| Compound | Symmetry | Functional | Remark | Volume [Å³/atom] | experiment |
|---|---|---|---|---|---|
| tetragonal CsKCa2Sb2 | P4mm | PET-OMAD-S+D3(BJ) (machine-learned potential) | - | 37.4 | - |
| cubic In2MnCdF6 | Fm-3m | DFT-PBEsol | not the ground state | 15.9 | - |
| La4N2Te3 | C2/c | PET-OMAD-S (machine-learned potential) | - | 28.2 | - |
| K2AuCl4 | P4/mmm | optB88-vdW | - | 28.8 | - |
| tetragonal AgNiSn | P4/nmm | DFT-r2SCAN | - | 17.6 | - |
| In2Al2N3As | Pm | DFT-HSE06 | - | 15.4 | - |
| rhombohedral TiMo6 | R-3m | DFT-r2SCAN | - | 15.6 | - |
| wurtzite CdO | P63mc | DFT-r2SCAN | - | 16.2 | CdO (Fm-3m): volume = 12.94 Å³/atom (diffraction) |
| tetragonal Ba2Zn2AsSbF2 | P4mm | r²SCANh | - | 22.8 | - |
| trigonal NaGaSTe | P-3m1 | rVV10 | - | 27.5 | - |
| AgTaNbMo3 | Cmm2 | DFT-r2SCAN | - | 16.6 | - |
| Ag2LiRhH6 | P-3m1 | DFT-PBEsol | - | 11.7 | - |